First-principles data

When LaPtGa [Pnma, No. 62] is calculated with BEEF-vdW, the volume is 22.3 Å³ per atom.
When Tl3AsS4 fangite is calculated with r2SCAN+rVV10, the volume is 27.2 Å³ per atom. As measured, it has a volume of 27.39 Å³/atom (diffraction).